{"compound": "stannite-type Cu2CdGeTe4", "system": "uniaxial strain ∥ [001]: +2%", "method": "DFT-HSE06", "theoretical smallest direct gap [eV]": 0.645}
{"compound": "Y5Pt4", "space_group": "C2/m, monoclinic", "method": "DFT-r2SCAN", "density of states within about 0.2 eV of the Fermi energy [states/eV per atom]": 0.649}
{"compound": "CaPdO3", "space_group": "P6_3/mmc, hexagonal", "system": "at a pressure of 12 GPa", "method": "r2SCAN-L", "volume [Å3/atom]": 12}
{"compound": "Pd3Ni3Ag2AuSn6", "space_group": "R3", "system": "-2% biaxial strain in the (10-10) plane", "method": "HSEsol", "density of states within about 0.4 eV of the Fermi energy [states/eV per atom]": 0.261, "strain energy [meV atom⁻¹]": 9.029, "avg. in-plane stress (+ = tension) [GPa]": -4.664}
{"compound": "Fe2P2O7", "space_group": "C2/m, monoclinic", "system": "uniaxial strain ∥ [010]: +1%", "method": "DFT-HSE06", "longest O bond length in the first coordination shell [Å]": 1.557, "mean transverse strain ε_trans [%]": -0.226}
{"compound": "Fe6GaGe", "space_group": "P-6m2, hexagonal", "system": "(0001) biaxial strain, ε = -3%", "method": "PBEsol+DMFT", "largest persistent d-electron local moment in the paramagnet [Bohr magnetons]": 1.494, "largest instantaneous d-shell magnetic moment [Bohr magnetons]": 2.190, "quasiparticle mass renormalization": 3.767}
{"compound": "MnFe3PdPt5", "space_group": "Pmm2", "method": "MACE-MPA-0 (machine-learned potential)", "remark": "not the ground state", "formation enthalpy [eV per atom]": -0.2}
{"compound": "ordered GeZr0.5Ti0.5O3", "space_group": "Pm, monoclinic", "method": "MACE-MPA-0 (machine-learned potential)", "bulk modulus K [GPa]": 90}
{"compound": "Gd2CuPtAl8Ge4", "space_group": "C2/m, monoclinic", "method": "DFT-PBEsol", "formation enthalpy [eV per atom]": -0.5}
{"compound": "Mg2La3In", "space_group": "Cmmm, orthorhombic", "method": "DFT-r2SCAN", "volume [Å3/atom]": 31}
{"compound": "Hg3Zn2Te5", "space_group": "R3m", "method": "GAM", "formation enthalpy [eV per atom]": -0.1}
{"compound": "Ta6W5Al", "space_group": "Immm, orthorhombic", "method": "MACE-MPA-0 (machine-learned potential)", "bulk modulus K [GPa]": 277}
{"compound": "CsHfCl3", "space_group": "P63/mmc", "method": "TASK", "remark": "doubtful", "density of states within about 0.2 eV of the Fermi energy [states/eV per atom]": 0.374}
{"compound": "Mg3Hg3S2Te4", "space_group": "P3m1", "method": "DFT-PBEsol", "formation enthalpy [eV per atom]": -0.5}
{"compound": "Mo4Cr", "space_group": "I4/m, tetragonal", "method": "DFT (LDA)", "density of states within about 0.2 eV of the Fermi energy [states/eV per atom]": 0.708}
{"compound": "NaHf2Cl6", "space_group": "P-31m, trigonal", "method": "DFT-HSE06", "remark": "doubtful: it includes the strain energy of another functional's geometry", "formation enthalpy [eV per atom]": -1.6}
{"compound": "Co3Pt2Fe3", "space_group": "R-3m, rhombohedral", "method": "MACE-MPA-0 (machine-learned potential)", "softest optical mode frequency at q = 0 (negative if unstable) [cm^-1]": 51.07}
{"compound": "CO2", "space_group": "P42/mnm", "method": "HSE06+D3", "CBM effective mass [m_e]": 0.71}
{"compound": "Co6Zn2CdSi3", "space_group": "Cmmm, orthorhombic", "method": "PET-OMat-S (machine-learned potential)", "formation enthalpy [eV per atom]": -0.3}
{"compound": "alpha-Ti", "space_group": "P6_3/mmc, hexagonal", "method": "EAM (force field)", "volume [Å3/atom]": 18, "measured": "volume 17.66 Å³/atom (diffraction)"}
{"compound": "AuHgS", "space_group": "Cmcm, orthorhombic", "method": "optPBE-vdW", "formation enthalpy [eV per atom]": 0.0}
{"compound": "CsHgScCl6", "space_group": "P312", "method": "DFT-r2SCAN", "C33 [GPa]": 16.21, "C44 [GPa]": 6.08, "Poisson's ratio (Hill)": 0.369, "polycrystalline longitudinal sound velocity [km/s]": 2.651, "vt (polycrystal) [km/s]": 1.207, "elastic Debye temperature θD [K]": 124.9}
{"compound": "C4Cl3CoO4Sn", "space_group": "R3", "method": "rVV10", "remark": "doubtful", "directionally averaged hole effective mass (harmonic mean) [m_e]": 7.387}
{"compound": "Ni2Pd2Sn3", "space_group": "Amm2", "system": "on the lattice of Ni2Cu2Sn3", "method": "DFT-PBEsol", "density of states within about 0.2 eV of the Fermi energy [states/eV per atom]": 0.544, "G_VRH [GPa]": 32.61, "VRH-averaged elastic modulus E [GPa]": 91.26, "Poisson's ratio (Hill)": 0.399, "polycrystalline longitudinal sound velocity [km/s]": 4.442, "vt (polycrystal) [km/s]": 1.820}
{"compound": "Co2AgNi5", "space_group": "P2, monoclinic", "method": "WC", "density of states within about 0.2 eV of the Fermi energy [states/eV per atom]": 1.262, "spin polarization P close to the Fermi level [%]": -73.26, "maximum site-projected spin moment [Bohr magnetons]": 1.769}
{"compound": "PbZnS2O8", "space_group": "P-3", "method": "MACE-MPA-0 (machine-learned potential)", "formation enthalpy [eV per atom]": -1.6}
{"compound": "TaWNiAl5", "space_group": "Pmm2, orthorhombic", "method": "MACE-MPA-0 (machine-learned potential)", "G_VRH [GPa]": 70.49, "VRH-averaged elastic modulus E [GPa]": 184.8, "Poisson's ratio (Hill)": 0.311, "polycrystalline longitudinal sound velocity [km/s]": 5.693, "vt (polycrystal) [km/s]": 2.981, "elastic Debye temperature θD [K]": 406.1}
{"compound": "Ca2NiGa3Al4", "space_group": "P-4m2, tetragonal", "method": "PET-OMat-S (machine-learned potential)", "remark": "doubtful: the cell is unstable against strain in DFT", "bulk modulus K [GPa]": 62}
{"compound": "CrAu2Ni", "space_group": "I-4m2", "system": "-2.4% uniaxial strain along [110]", "method": "DFT-r2SCAN", "density of states within about 0.4 eV of the Fermi energy [states/eV per atom]": 0.811, "maximum site-projected spin moment [Bohr magnetons]": 3.590}
{"compound": "ordered Sn0.1Ge0.3Si0.6", "space_group": "R3m, rhombohedral", "method": "vdW-DF3-opt2", "remark": "doubtful: it includes the strain energy of another functional's geometry", "formation enthalpy [eV per atom]": 0.1}
{"compound": "Hf2TiSiO8", "space_group": "Cmm2, orthorhombic", "method": "DFT-PBEsol", "static k value": 64}
{"compound": "V2PdNi3", "space_group": "P4/mmm, tetragonal", "method": "PET-OMat-S (machine-learned potential)", "volume [Å3/atom]": 12}